First-principles data

[vdW-DF-cx] La2Pt6Zn, (0001)-oriented slab, about 12 Å thick, orientation given in the ordered crystal's axes, with palladium in place of the outermost platinum: DOS within ~0.2 eV of EF = 0.208 states/eV per atom
[PBEsol+SOC] nickel (Ni): DOS within ~0.4 eV of EF = 1.508 states/eV per atom, largest local spin magnetic moment μ_spin = 0.643 μB, largest orbital moment magnitude on any atom = 0.044 μB; vs observed: ordered moment 0.62 μB (for Ni, neutron scattering)
[DFT-PBEsol] C2Ta3Zn (P6_3/mmc), substitutional B on the C site, substitution level 1/16: substitutional energy = 0.18 eV
[optB88-vdW] AsLa2O2SbZn2 (P4mm), substitutional In on the Zn site, substitution level 1/8 (remark: doubtful: it includes the strain energy of another functional's geometry): substitutional energy = 1.13 eV